Relaxed structures from a DFT study of interstitial Ar in Bi2Se3 (R-3m)

They can include metastable forms and reference structures, such as a clean host or a free molecule. Learned potentials proposed many of the starting structures, and made any amorphous part.

A periodic cell (ArBi20Se30), relaxed in r2SCAN+rVV10:
51
Lattice="-10.3616 3.5894 0 -4.1447 -4.7858 -9.76 -6.217 -5.9823 9.76" pbc="T T T"
Bi -12.399 -2.434 -7.879
Bi -8.339 -2.367 -7.889
Se -6.387 -3.668 -6.453
Se -12.264 -0.08 -6.432
Se -10.348 -3.572 -6.28
Se -14.485 -3.543 -6.287
Ar -4.141 -2.394 -4.883
Se -16.584 -4.802 -3.514
Se -12.419 -4.816 -3.53
Se -8.265 -4.784 -3.5
Se -10.38 -1.181 -3.477
Se -14.535 -1.387 -3.356
Se -6.381 -1.119 -3.335
Bi -18.663 -5.981 -1.975
Bi -14.513 -5.987 -1.99
Bi -10.347 -5.963 -1.978
Bi -6.244 -6.024 -1.901
Bi -12.421 -2.459 -1.902
Bi -8.356 -2.39 -1.887
Bi -10.305 1.17 -1.878
Bi -4.151 -2.407 -1.782
Se -16.599 -7.094 -0.061
Se -10.346 -10.727 0.019
Se -8.341 -7.205 0.023
Se -12.407 -7.126 0.028
Se -14.486 -3.584 -0.048
Se -10.375 -3.596 0.04
Se -6.158 -3.564 -0.031
Se -12.453 -0.053 -0.034
Se -4.152 -0.042 -0.026
Se -8.259 -0.085 0.052
Bi -10.35 -8.365 1.775
Bi -16.506 -4.79 1.881
Bi -12.439 -4.721 1.894
Bi -8.255 -4.744 1.893
Bi -2.095 -1.25 1.881
Bi -14.513 -1.216 1.969
Bi -10.347 -1.193 1.98
Bi -6.199 -1.199 1.969
Se -10.325 -5.794 3.348
Se -14.48 -5.998 3.47
Se -6.233 -5.984 3.491
Se -12.441 -2.364 3.522
Se -8.278 -2.378 3.506
Se -4.116 -2.416 3.503
Se -6.236 -3.567 6.249
Se -14.512 -3.609 6.274
Se -10.374 -3.636 6.279
Se -8.111 -7.101 6.447
Bi -12.459 -4.746 7.871
Bi -8.259 -4.733 7.871

A periodic cell (ArBi20Se30, charge +2), relaxed in r2SCAN+rVV10:
51
Lattice="-10.3616 3.5894 0 -4.1447 -4.7858 -9.76 -6.217 -5.9823 9.76" pbc="T T T"
Bi -12.379 -2.575 -7.982
Bi -8.301 -2.349 -7.877
Se -12.515 -0.155 -6.647
Se -6.21 -3.516 -6.356
Se -14.427 -3.57 -6.319
Se -10.386 -3.545 -6.319
Se -8.28 -4.821 -3.662
Se -16.656 -4.753 -3.615
Se -12.461 -4.746 -3.575
Se -10.313 -1.314 -3.641
Se -6.106 -1.27 -3.482
Se -14.525 -1.141 -3.466
Bi -8.219 -2.507 -2.071
Bi -18.677 -5.996 -2.037
Bi -6.249 -5.986 -2.039
Bi -14.616 -5.84 -2.048
Bi -10.334 -5.847 -2.031
Bi -12.452 -2.39 -1.986
Se -1.448 -0.815 -2.029
Bi -9.924 0.762 -1.889
Bi -4.202 -2.467 -1.655
Se -16.6 -7.169 -0.163
Se -8.326 -7.198 -0.142
Se -14.539 -3.536 -0.111
Se -10.34 -3.545 -0.073
Se -12.51 -6.944 -0.025
Se -6.159 -3.593 -0.045
Se -8.064 -0.258 -0.006
Se -12.411 -0.082 0.067
Se -4.174 -0.008 0.106
Bi -10.458 -8.285 1.766
Bi -16.615 -4.799 1.784
Bi -12.507 -4.652 1.848
Bi -8.307 -4.807 1.893
Bi -14.472 -1.21 1.962
Bi -10.324 -1.238 1.972
Bi -6.109 -1.23 2.006
Bi -2.076 -1.23 1.961
Se -10.453 -5.934 3.321
Se -6.276 -6.047 3.443
Se -14.529 -5.915 3.399
Se -8.283 -2.481 3.486
Se -12.425 -2.34 3.521
Se -4.068 -2.441 3.557
Ar -8.803 -7.687 5.307
Se -10.486 -3.475 6.054
Se -6.225 -3.467 6.149
Se -14.441 -3.741 6.245
Bi -8.396 -4.15 7.688
Bi -12.318 -4.822 7.77
Se -6.352 -6.036 9.568

A periodic cell (ArBi20Se30, charge +1, atomic moments summing to 0.7 μB), relaxed in r2SCAN+rVV10 with forces of up to 0.10 eV/Å left:
51
Lattice="-10.3616 3.5894 0 -4.1447 -4.7858 -9.76 -6.217 -5.9823 9.76" pbc="T T T"
Bi -12.392 -2.498 -8.025
Bi -8.301 -2.376 -7.884
Se -12.396 -0.186 -6.55
Se -6.193 -3.608 -6.401
Se -14.475 -3.542 -6.395
Se -10.369 -3.556 -6.326
Se -16.583 -4.764 -3.62
Se -12.442 -4.776 -3.612
Se -8.3 -4.813 -3.649
Se -10.338 -1.238 -3.63
Se -6.146 -1.252 -3.541
Se -14.519 -1.127 -3.529
Bi -14.552 -5.893 -2.073
Bi -8.275 -2.473 -2.062
Bi -18.642 -5.978 -2.017
Bi -6.245 -5.994 -2.041
Bi -10.34 -5.899 -2.04
Bi -12.454 -2.388 -2.016
Se -1.837 -1.069 -1.888
Bi -9.98 0.916 -1.923
Bi -4.32 -2.5 -1.753
Se -16.551 -7.177 -0.152
Se -14.559 -3.546 -0.171
Se -10.297 -10.647 -0.077
Se -8.303 -7.174 -0.133
Se -10.35 -3.563 -0.12
Se -12.433 -7.04 -0.009
Se -6.271 -3.653 -0.025
Se -12.438 -0.173 0.018
Se -8.115 -0.217 -0.023
Se -4.266 0.046 0.062
Bi -10.371 -8.374 1.802
Bi -16.575 -4.788 1.798
Bi -12.513 -4.672 1.798
Bi -2.06 -1.216 1.807
Bi -8.34 -4.779 1.907
Bi -14.477 -1.204 1.907
Bi -10.34 -1.222 1.931
Bi -6.16 -1.202 1.981
Se -10.537 -5.849 3.302
Se -6.265 -6.026 3.414
Se -14.503 -5.909 3.397
Se -4.009 -2.396 3.445
Se -8.305 -2.444 3.496
Se -12.434 -2.35 3.476
Ar -8.76 -7.491 5.09
Se -10.424 -3.551 6.09
Se -6.172 -3.546 6.132
Se -14.485 -3.652 6.189
Bi -12.357 -4.802 7.742
Bi -8.303 -4.318 7.724

A periodic cell (ArBi20Se30, charge +2), relaxed in r2SCAN+rVV10 with forces of up to 0.12 eV/Å left:
51
Lattice="-10.3616 3.5894 0 -4.1447 -4.7858 -9.76 -6.217 -5.9823 9.76" pbc="T T T"
Bi -12.448 -2.34 -7.931
Bi -8.33 -2.261 -7.704
Se -12.364 0.108 -6.457
Se -14.489 -3.571 -6.426
Se -10.442 -3.471 -6.24
Se -6.305 -3.5 -6.207
Ar -6.213 -1.04 -3.864
Se -3.551 -3.639 -3.78
Se -15.075 -2.131 -3.784
Se -12.461 -4.749 -3.571
Se -8.425 -4.76 -3.454
Se -10.342 -1.128 -3.524
Se -16.738 -4.712 -3.397
Bi -12.642 -2.259 -2.178
Bi -10.507 -5.933 -1.973
Bi -14.539 -5.796 -1.96
Bi -18.825 -5.881 -1.908
Bi -10.347 1.292 -1.946
Bi -8.564 -2.431 -1.849
Bi -6.493 -5.955 -1.724
Bi -4.005 -2.141 -1.544
Se -10.497 -3.426 -0.215
Se -16.606 -7.106 -0.076
Se -10.461 -10.694 0.026
Se -6.245 -3.462 0.008
Se -14.489 -3.422 -0.043
Se -12.537 0.125 -0.023
Se -8.303 0.064 -0.037
Se -8.485 -7.14 0.082
Se -12.525 -7.024 0.066
Se -4.206 0.268 0.182
Bi -10.451 -8.266 1.94
Bi -8.366 -4.686 1.922
Bi -16.602 -4.586 1.877
Bi -10.35 -1.148 1.912
Bi -12.543 -4.647 1.997
Bi -14.567 -1.066 1.968
Bi -6.262 -1.076 1.994
Bi -2.138 -1.076 1.988
Se -6.337 -5.869 3.481
Se -10.404 -5.833 3.484
Se -14.571 -5.723 3.539
Se -8.378 -2.316 3.499
Se -4.204 -2.289 3.537
Se -12.461 -2.223 3.489
Se -6.331 -3.534 6.247
Se -14.533 -3.449 6.294
Se -10.426 -3.449 6.305
Se -8.298 -6.968 6.401
Bi -8.356 -4.585 7.918
Bi -12.462 -4.43 7.976

A periodic cell (ArBi20Se30, charge +2), relaxed in r2SCAN+rVV10 with forces of up to 0.13 eV/Å left:
51
Lattice="-10.3616 3.5894 0 -4.1447 -4.7858 -9.76 -6.217 -5.9823 9.76" pbc="T T T"
Bi -8.354 -2.368 -7.841
Bi -12.487 -2.317 -7.746
Se -6.15 -3.544 -6.522
Se -14.552 -3.501 -6.266
Se -10.331 -3.532 -6.26
Se -12.458 0.047 -6.245
Se -6.796 -2.718 -3.674
Se -12.41 -4.752 -3.496
Se -16.566 -4.707 -3.499
Se -8 -4.729 -3.497
Se -14.377 -1.301 -3.472
Se -10.305 -1.227 -3.411
Bi -18.727 -5.823 -1.985
Bi -10.376 1.283 -1.983
Bi -14.487 -5.831 -1.946
Bi -4.151 -2.549 -1.934
Bi -12.375 -2.394 -1.897
Bi -10.5 -5.983 -1.796
Bi -6.079 -6.014 -1.831
Bi -8.485 -2.341 -1.562
Se -12.366 -7.082 -0.058
Se -4.18 0.037 -0.073
Se -12.507 0.056 -0.112
Se -16.609 -7.01 0.018
Se -8.25 -7.043 -0.035
Se -8.286 0.068 -0.018
Se -14.433 -3.557 0.144
Se -6.132 -3.558 0.061
Se -10.471 -3.628 0.206
Bi -10.251 -8.332 1.811
Bi -2.082 -1.157 1.801
Bi -8.229 -4.711 1.94
Bi -6.191 -1.154 1.94
Bi -12.433 -4.755 2.03
Bi -16.584 -4.62 2.045
Bi -10.369 -1.158 2.039
Bi -14.476 -1.12 2.014
Se -10.185 -5.997 3.409
Se -14.652 -5.987 3.478
Se -8.288 -2.295 3.517
Se -4.108 -2.262 3.489
Se -6.174 -5.865 3.591
Se -12.391 -2.336 3.576
Ar -12.321 -5.96 5.627
Se -8.339 -7.184 6.251
Se -6.281 -3.469 6.262
Se -14.5 -3.44 6.321
Se -10.361 -3.435 6.372
Bi -8.333 -4.8 7.799
Bi -12.459 -4.356 8.133
Se -16.536 -2.373 9.703

A periodic cell (ArBi20Se30, charge +2), relaxed in r2SCAN+rVV10:
51
Lattice="-10.3616 3.5894 0 -4.1447 -4.7858 -9.76 -6.217 -5.9823 9.76" pbc="T T T"
Bi -8.227 -2.36 -7.758
Bi -12.33 -2.421 -7.649
Se -14.482 -3.606 -6.209
Se -10.287 -3.591 -6.186
Se -6.139 -3.592 -6.228
Se -12.402 0.049 -6.222
Se -10.384 -1.256 -3.551
Se -12.473 -4.879 -3.495
Se -8.32 -4.777 -3.52
Se -16.567 -4.641 -3.475
Se -14.503 -1.195 -3.541
Se -6.224 -1.166 -3.459
Bi -6.226 -5.865 -1.963
Bi -12.459 -2.457 -2.018
Bi -8.304 -2.423 -1.965
Bi -4.144 -2.399 -2
Bi -10.36 -5.984 -1.907
Bi -14.612 -5.928 -1.918
Bi -10.422 0.988 -1.893
Bi -18.485 -5.854 -1.82
Bi -6.217 0.999 -1.589
Se -14.527 -3.679 -0.129
Se -12.343 0.03 -0.136
Se -12.433 -7.216 -0.02
Se -8.256 -7.101 0.043
Se -10.364 -3.57 -0.016
Se -6.239 -3.488 -0.045
Se -4.027 0 -0.011
Se -10.224 3.506 0.01
Se -16.516 -7.209 0.127
Se -8.341 -0.024 0.105
Bi -12.442 -4.807 1.837
Bi -10.321 -8.37 1.933
Bi -8.291 -4.741 1.857
Bi -14.592 -1.161 1.885
Bi -10.343 -1.163 1.851
Bi -6.135 -1.163 1.911
Bi -16.561 -4.801 1.986
Bi -1.996 -1.207 2.057
Se -12.511 -2.329 3.267
Se -10.392 -5.99 3.393
Se -8.222 -2.247 3.354
Se -14.456 -5.946 3.516
Se -6.185 -5.914 3.472
Se -4.117 -2.423 3.496
Ar -9.126 -4.069 5.59
Se -11.89 -3.375 6.024
Se -8.18 -7.226 6.334
Se -14.238 -3.388 6.253
Se -6.034 -3.643 6.404
Bi -7.931 -4.977 8.148

A periodic cell (ArBi20Se30, charge +2), relaxed in r2SCAN+rVV10:
51
Lattice="-10.3616 3.5894 0 -4.1447 -4.7858 -9.76 -6.217 -5.9823 9.76" pbc="T T T"
Bi -8.274 -2.366 -7.86
Bi -12.595 -2.334 -7.932
Se -14.636 -3.464 -6.478
Se -10.417 -3.457 -6.505
Se -6.276 -3.636 -6.279
Se -12.471 0 -6.228
Ar -13.587 -5.135 -4.188
Se -10.818 -4.562 -3.728
Se -8.469 -4.619 -3.589
Se -14.514 -1.285 -3.466
Se -6.264 -1.226 -3.547
Se -10.338 -1.036 -3.496
Se -16.708 -4.826 -3.397
Bi -18.783 -6.008 -1.96
Bi -4.18 -2.412 -2.004
Bi -12.272 -2.305 -1.969
Bi -10.416 1.31 -1.978
Bi -8.3 -2.298 -1.903
Bi -6.099 -6.085 -1.795
Bi -14.812 -6.162 -1.689
Bi -10.286 -6.21 -1.614
Se -14.566 -3.567 -0.066
Se -12.47 -0.1 -0.127
Se -4.216 0.031 -0.12
Se -10.487 -10.665 -0.013
Se -16.626 -7.174 -0.004
Se -12.454 -7.151 -0.046
Se -10.365 -3.576 0.011
Se -6.252 -3.578 -0.049
Se -8.353 0.06 -0.026
Se -8.18 -7.306 0.141
Bi -10.387 -1.219 1.846
Bi -6.241 -1.181 1.829
Bi -2.203 -1.121 1.813
Bi -8.266 -4.8 1.902
Bi -10.365 -8.385 2.008
Bi -12.405 -4.778 2.001
Bi -14.527 -1.162 1.951
Bi -16.575 -4.768 2.08
Se -8.27 -2.397 3.378
Se -14.44 -6.016 3.52
Se -10.372 -5.924 3.507
Se -6.218 -5.915 3.527
Se -12.45 -2.351 3.476
Se -4.182 -2.336 3.451
Se -8.354 -7.174 6.192
Se -14.572 -3.565 6.2
Se -10.49 -3.587 6.26
Se -6.258 -3.555 6.279
Bi -12.533 -4.841 7.74
Bi -8.396 -4.8 7.745

A periodic cell (ArBi38Se57, charge +2), relaxed in r2SCAN+rVV10:
96
Lattice="-4.1447 9.5717 -9.76 -14.5063 3.5894 0 -4.1447 11.9646 9.76" pbc="T T T"
Bi -8.328 11.956 -7.932
Bi -16.578 11.969 -7.825
Bi -12.455 11.986 -7.809
Se -6.213 10.731 -6.41
Se -4.137 7.169 -6.319
Se -14.512 10.784 -6.285
Se -10.345 10.803 -6.298
Se -16.628 14.327 -6.319
Se -12.436 14.401 -6.298
Ar -7.261 12.872 -4.154
Se -18.986 16.957 -3.615
Se -10.391 5.938 -3.535
Se -6.25 5.979 -3.515
Se -16.591 9.562 -3.505
Se -12.498 9.563 -3.543
Se -14.561 13.202 -3.474
Se -8.198 16.674 -3.457
Se -16.639 16.975 -3.526
Se -8.374 9.578 -3.447
Se -4.144 9.577 -3.393
Se -10.449 13.116 -3.415
Se -12.428 16.7 -3.406
Bi -8.3 4.799 -1.95
Bi -4.162 4.786 -1.964
Bi -10.44 8.292 -2.015
Bi -6.28 8.339 -1.971
Bi -14.517 8.354 -1.96
Bi -12.556 11.937 -1.995
Bi -8.268 19.099 -1.973
Bi -16.59 11.903 -1.937
Bi -10.279 15.529 -1.908
Bi -12.4 19.108 -1.908
Bi -20.5 19.219 -1.886
Bi -14.385 15.484 -1.756
Bi -16.504 19.262 -1.826
Bi -8.597 11.813 -1.667
Bi -18.561 15.279 -1.497
Se -2.101 3.567 -0.071
Se -8.387 7.234 -0.055
Se -4.203 7.223 -0.059
Se -20.69 21.405 -0.076
Se -10.363 3.638 0.019
Se -6.247 3.605 -0.044
Se -12.447 7.166 -0.037
Se -10.433 10.747 -0.022
Se -14.494 10.758 -0.001
Se -6.248 10.75 0.004
Se -8.268 14.338 -0.001
Se -12.489 14.353 -0.032
Se -14.512 17.94 0.033
Se -10.343 17.9 -0.007
Se -12.439 21.527 -0.016
Se -18.595 17.919 0.097
Se -16.565 21.596 0.054
Se -16.413 14.217 0.188
Bi -16.658 9.606 1.735
Bi -14.54 5.935 1.8
Bi -6.326 6.005 1.799
Bi -10.393 5.96 1.917
Bi -12.486 9.534 1.905
Bi -8.288 16.721 1.913
Bi -10.36 20.297 1.867
Bi -14.499 20.358 1.95
Bi -8.343 9.503 2.023
Bi -4.151 9.531 2.019
Bi -10.326 13.149 2.017
Bi -6.19 13.176 1.96
Bi -16.53 16.716 2.006
Bi -12.439 16.754 1.951
Bi -18.62 20.315 1.967
Bi -14.47 13.098 2.057
Se -4.246 4.883 3.243
Se -14.571 8.408 3.283
Se -10.383 8.337 3.505
Se -6.26 8.338 3.491
Se -16.596 11.887 3.491
Se -12.337 11.861 3.531
Se -8.299 11.958 3.499
Se -18.648 15.536 3.51
Se -14.445 15.525 3.546
Se -6.211 15.55 3.485
Se -10.349 15.552 3.486
Se -16.551 19.136 3.502
Se -12.41 19.144 3.469
Se -6.22 10.713 6.273
Se -10.338 10.759 6.326
Se -14.421 10.92 6.348
Se -16.571 14.348 6.279
Se -12.42 14.375 6.275
Se -8.295 14.352 6.266
Se -18.662 17.928 6.263
Bi -6.215 13.133 7.797
Bi -10.335 13.179 7.838
Bi -16.594 16.738 7.816
Bi -14.462 13.268 7.863
Se -4.144 11.919 9.712

A periodic cell (ArBi20Se30), relaxed in r2SCAN+rVV10 with forces of up to 0.11 eV/Å left:
51
Lattice="-10.3616 3.5894 0 -4.1447 -4.7858 -9.76 -6.217 -5.9823 9.76" pbc="T T T"
Bi -8.289 -2.461 -7.773
Bi -12.416 -2.365 -7.788
Se -10.375 -3.584 -6.202
Se -14.428 -3.493 -6.199
Se -12.405 0.019 -6.204
Se -6.116 -3.588 -6.14
Se -16.304 -4.636 -3.588
Se -12.402 -4.771 -3.366
Se -8.316 -4.805 -3.444
Se -14.522 -1.206 -3.374
Se -10.419 -1.219 -3.413
Se -6.253 -1.217 -3.389
Bi -14.538 -6.026 -1.903
Bi -6.277 -5.998 -1.866
Bi -8.346 -2.405 -1.89
Bi -10.403 1.189 -1.879
Bi -10.362 -5.987 -1.827
Bi -12.47 -2.401 -1.85
Bi -4.178 -2.392 -1.847
Ar -18.727 -5.933 -1.411
Se -14.532 -3.65 0.023
Se -6.289 -3.56 0.038
Se -12.421 -7.182 0.064
Se -10.376 -3.572 0.141
Se -4.169 -0.053 0.084
Se -12.475 0.04 0.051
Se -8.35 -0.021 0.127
Se -16.383 -7.27 0.164
Se -0.2 -0.121 0.227
Se -8.269 -6.923 0.258
Bi -14.562 -1.2 1.687
Bi -16.586 -4.88 1.921
Bi -10.35 -8.395 2.019
Bi -12.486 -4.9 1.96
Bi -8.395 -4.742 2.028
Bi -6.336 -1.189 2.038
Bi -10.365 -1.09 2.008
Bi -2.031 -1.14 2.038
Se -14.534 -6.057 3.508
Se -6.181 -6.005 3.463
Se -4.26 -2.539 3.525
Se -12.558 -2.392 3.464
Se -10.424 -6.001 3.58
Se -8.408 -2.198 3.609
Bi -14.554 -1.235 5.345
Se -14.525 -3.976 6.247
Se -6.579 -3.42 6.227
Se -8.303 -7.191 6.324
Se -10.418 -3.665 6.345
Bi -12.434 -4.805 7.927
Bi -8.306 -4.833 7.919

A periodic cell (ArBi38Se57, charge +1, atomic moments summing to 0.6 μB), relaxed in r2SCAN+rVV10 with forces of up to 0.12 eV/Å left:
96
Lattice="-4.1447 9.5717 -9.76 -14.5063 3.5894 0 -4.1447 11.9646 9.76" pbc="T T T"
Se -18.573 13.183 -9.628
Bi -6.188 8.372 -7.76
Bi -16.529 11.952 -7.752
Bi -12.411 11.978 -7.778
Bi -8.264 11.967 -7.779
Se -12.406 14.419 -6.293
Se -8.262 14.362 -6.285
Se -4.11 7.153 -6.234
Se -14.44 10.76 -6.211
Se -10.324 10.785 -6.237
Se -6.19 10.787 -6.234
Se -16.531 14.377 -6.244
Se -6.187 5.937 -3.464
Se -10.327 5.959 -3.455
Se -16.571 9.553 -3.476
Se -12.419 9.578 -3.471
Se -8.278 9.58 -3.484
Se -4.141 9.611 -3.5
Se -14.49 13.172 -3.494
Se -10.345 13.199 -3.473
Se -6.204 13.228 -3.484
Se -16.579 16.83 -3.472
Se -8.283 16.827 -3.414
Se -12.407 16.644 -3.311
Bi -6.172 8.381 -1.954
Bi -12.444 11.998 -1.965
Bi -8.258 11.989 -1.958
Bi -18.612 15.603 -1.966
Bi -12.378 4.797 -1.895
Bi -8.24 4.768 -1.917
Bi -4.1 4.753 -1.919
Bi -14.478 8.396 -1.914
Bi -10.333 8.384 -1.943
Bi -16.575 11.964 -1.948
Bi -14.533 15.538 -1.898
Bi -10.331 15.545 -1.877
Bi -6.216 15.598 -1.921
Bi -16.627 19.177 -1.845
Bi -8.182 19.172 -1.755
Bi -12.419 19.14 -1.713
Se -4.11 7.17 -0.056
Se -12.504 14.405 -0.05
Se -10.336 3.541 0.024
Se -6.188 3.564 0.018
Se -12.438 7.183 -0.011
Se -8.266 7.216 -0.006
Se -6.204 10.747 -0.034
Se -14.533 10.818 -0.045
Se -10.318 10.757 -0.029
Se -16.564 14.372 -0.036
Se -8.238 14.363 -0.006
Se -18.647 17.953 0.031
Se -14.49 17.981 0.024
Se -2.034 3.676 0.09
Se -10.37 17.97 0.061
Se -20.631 21.508 0.124
Se -16.562 21.539 0.097
Se -12.411 21.509 0.071
Bi -8.297 9.584 1.735
Bi -4.077 9.556 1.843
Bi -10.424 13.24 1.826
Bi -6.179 5.937 1.857
Bi -10.369 5.952 1.882
Bi -16.563 9.581 1.943
Bi -12.479 9.583 1.856
Bi -14.503 13.163 1.932
Bi -6.205 13.211 1.86
Bi -14.477 5.995 1.992
Bi -16.622 16.722 1.982
Bi -8.256 16.742 1.989
Bi -12.452 16.766 1.974
Bi -18.613 20.333 2
Bi -14.509 20.336 1.995
Se -10.465 8.341 3.294
Se -6.03 8.284 3.293
Se -8.375 12.172 3.259
Se -12.412 11.978 3.439
Se -14.484 8.433 3.49
Se -16.549 12.005 3.487
Se -18.68 15.508 3.463
Se -14.512 15.535 3.498
Se -10.375 15.539 3.476
Se -6.214 15.533 3.507
Se -16.54 19.087 3.541
Se -12.412 19.124 3.524
Ar -8.158 9.698 4.882
Se -14.503 10.803 6.301
Se -12.406 14.354 6.339
Se -18.623 17.942 6.346
Se -16.539 14.347 6.356
Se -8.226 14.269 6.37
Se -10.479 10.817 6.466
Se -5.987 10.879 6.579
Bi -14.466 13.174 7.892
Bi -10.337 13.174 7.933
Bi -6.12 13.212 7.996

A periodic cell (ArBi38Se57), relaxed in r2SCAN+rVV10:
96
Lattice="-4.1447 9.5717 -9.76 -14.5063 3.5894 0 -4.1447 11.9646 9.76" pbc="T T T"
Se -18.617 13.168 -9.7
Bi -6.208 8.372 -7.788
Bi -16.568 11.947 -7.806
Bi -12.438 11.984 -7.804
Bi -8.293 11.983 -7.797
Se -6.219 10.787 -6.252
Se -16.577 14.356 -6.279
Se -12.451 14.414 -6.299
Se -8.302 14.361 -6.272
Se -4.131 7.166 -6.244
Se -14.484 10.771 -6.237
Se -10.362 10.79 -6.246
Se -10.359 5.963 -3.507
Se -6.216 5.959 -3.514
Se -16.6 9.568 -3.523
Se -12.446 9.584 -3.516
Se -8.295 9.578 -3.525
Se -4.154 9.604 -3.535
Se -14.507 13.171 -3.515
Se -10.358 13.171 -3.496
Se -6.209 13.184 -3.515
Se -16.572 16.786 -3.493
Se -8.304 16.77 -3.455
Se -12.413 16.589 -3.31
Bi -8.285 4.767 -1.963
Bi -4.14 4.766 -1.957
Bi -14.516 8.392 -1.954
Bi -10.369 8.379 -1.972
Bi -6.205 8.379 -1.981
Bi -16.597 11.966 -1.968
Bi -12.458 11.985 -1.974
Bi -8.274 11.966 -1.97
Bi -18.62 15.584 -1.983
Bi -12.424 4.776 -1.942
Bi -14.534 15.516 -1.882
Bi -10.332 15.508 -1.868
Bi -6.217 15.566 -1.944
Bi -16.64 19.158 -1.866
Bi -8.215 19.14 -1.844
Bi -12.437 19.133 -1.733
Se -12.466 7.17 -0.061
Se -4.142 7.176 -0.062
Se -14.568 10.807 -0.06
Se -10.361 3.535 -0.036
Se -6.216 3.59 0.001
Se -2.072 3.643 0.035
Se -8.292 7.207 -0.037
Se -10.346 10.76 -0.04
Se -6.229 10.752 -0.025
Se -8.235 14.347 0.011
Se -16.583 14.359 -0.02
Se -12.487 14.367 -0.011
Se -18.647 17.944 0.021
Se -14.493 17.962 0.025
Se -10.376 17.954 0.039
Se -12.43 21.507 0.037
Se -20.661 21.496 0.061
Se -16.581 21.538 0.063
Bi -8.286 9.582 1.735
Bi -12.508 9.574 1.843
Bi -10.404 5.937 1.852
Bi -14.516 5.99 1.942
Bi -6.204 5.951 1.861
Bi -16.593 9.584 1.927
Bi -4.084 9.557 1.867
Bi -14.505 13.148 1.944
Bi -10.389 13.206 1.867
Bi -6.188 13.198 1.883
Bi -16.608 16.719 1.983
Bi -12.447 16.749 1.97
Bi -8.263 16.73 1.975
Bi -18.632 20.338 1.969
Bi -14.517 20.336 1.98
Se -10.527 8.301 3.282
Se -6.074 8.299 3.309
Se -8.309 12.125 3.311
Se -14.523 8.408 3.475
Se -12.417 11.944 3.454
Se -16.576 11.97 3.497
Se -18.656 15.518 3.494
Se -14.512 15.53 3.515
Se -10.364 15.543 3.496
Se -6.216 15.543 3.516
Se -16.567 19.11 3.535
Se -12.427 19.137 3.525
Ar -8.293 9.573 4.883
Se -14.508 10.76 6.262
Se -16.56 14.323 6.285
Se -8.273 14.3 6.3
Se -12.421 14.353 6.273
Se -18.651 17.947 6.278
Se -10.507 10.846 6.454
Se -6.051 10.841 6.477
Bi -14.491 13.147 7.832
Bi -10.375 13.192 7.901
Bi -6.173 13.205 7.907

A periodic cell (ArBi38Se57, charge +2), relaxed in r2SCAN+rVV10:
96
Lattice="-4.1447 9.5717 -9.76 -14.5063 3.5894 0 -4.1447 11.9646 9.76" pbc="T T T"
Se -18.635 13.188 -9.721
Bi -12.44 11.888 -7.9
Bi -16.573 11.98 -7.844
Bi -6.186 8.43 -7.715
Bi -8.241 12.026 -7.668
Se -12.402 14.258 -6.457
Se -14.49 10.764 -6.283
Se -16.546 14.37 -6.285
Se -4.102 7.176 -6.236
Se -10.387 10.788 -6.232
Se -6.174 10.824 -6.172
Se -8.295 14.51 -6.191
Se -12.66 15.837 -3.773
Se -11.921 18.069 -3.81
Se -4.147 9.542 -3.553
Se -10.383 5.999 -3.532
Se -6.203 5.99 -3.532
Se -16.549 9.585 -3.528
Se -12.444 9.591 -3.499
Se -8.29 9.575 -3.521
Se -14.543 13.121 -3.472
Se -10.311 13.104 -3.49
Se -6.251 13.174 -3.539
Se -16.619 16.718 -3.497
Se -8.301 16.799 -3.518
Bi -8.319 4.827 -2.008
Bi -4.09 4.855 -1.98
Bi -10.356 8.394 -1.965
Bi -6.225 8.369 -1.978
Bi -18.72 15.498 -2.021
Bi -10.39 15.467 -1.999
Bi -6.298 15.586 -2.003
Bi -12.422 4.793 -1.938
Bi -14.483 8.408 -1.917
Bi -16.596 11.947 -1.944
Bi -12.456 11.954 -1.923
Bi -8.275 11.953 -1.939
Bi -14.658 15.489 -1.857
Bi -8.224 19.19 -1.934
Bi -16.799 18.997 -1.79
Bi -12.223 19.323 -1.47
Se -6.206 3.529 -0.089
Se -10.359 3.567 -0.051
Se -8.285 7.169 -0.061
Se -8.347 14.402 -0.073
Se -18.633 17.945 -0.074
Se -12.444 7.188 -0.019
Se -4.129 7.189 -0.02
Se -14.507 10.81 -0.007
Se -10.364 10.773 -0.022
Se -6.197 10.766 -0.018
Se -16.642 14.355 0
Se -12.419 14.388 0.005
Se -14.491 17.941 0.005
Se -10.365 17.991 0.034
Se -20.705 21.537 -0.003
Se -16.565 21.463 -0.047
Se -2.078 3.701 0.081
Se -12.39 21.763 0.216
Bi -8.322 9.543 1.832
Bi -10.364 5.945 1.852
Bi -6.153 6.001 1.863
Bi -12.449 9.573 1.9
Bi -4.117 9.585 1.861
Bi -14.54 13.176 1.916
Bi -10.405 13.188 1.875
Bi -18.638 20.373 1.931
Bi -14.485 6.024 1.952
Bi -16.574 9.619 1.999
Bi -6.271 13.103 1.956
Bi -8.247 16.741 2.005
Bi -16.565 16.765 1.989
Bi -12.454 16.756 1.98
Bi -14.486 20.37 2
Se -6.187 8.32 3.329
Se -10.357 8.345 3.408
Se -8.277 11.934 3.441
Se -12.461 11.996 3.43
Se -14.482 8.412 3.514
Se -16.574 12.041 3.508
Se -10.35 15.547 3.49
Se -6.218 15.534 3.487
Se -18.695 15.566 3.477
Se -14.52 15.567 3.522
Se -16.587 19.156 3.513
Se -12.429 19.161 3.537
Ar -10.488 10.831 5.879
Se -14.508 10.734 6.266
Se -16.556 14.369 6.255
Se -12.38 14.352 6.281
Se -8.26 14.394 6.306
Se -18.646 17.994 6.283
Se -6.173 10.97 6.445
Bi -14.486 13.136 7.821
Bi -6.152 13.325 7.939
Bi -10.319 13.389 7.968
